RPBE run on rutile tin dioxide (P42/mnm, no. 136) finished: average volume per atom = 13.3 A^3/atom [measured: volume = 11.97 Å³/atom (diffraction)]
MACE-MPA-0 (machine-learned potential) run on MoGe (P213), +1% biaxial strain in the (001) plane finished: average volume per atom = 15.8 A^3/atom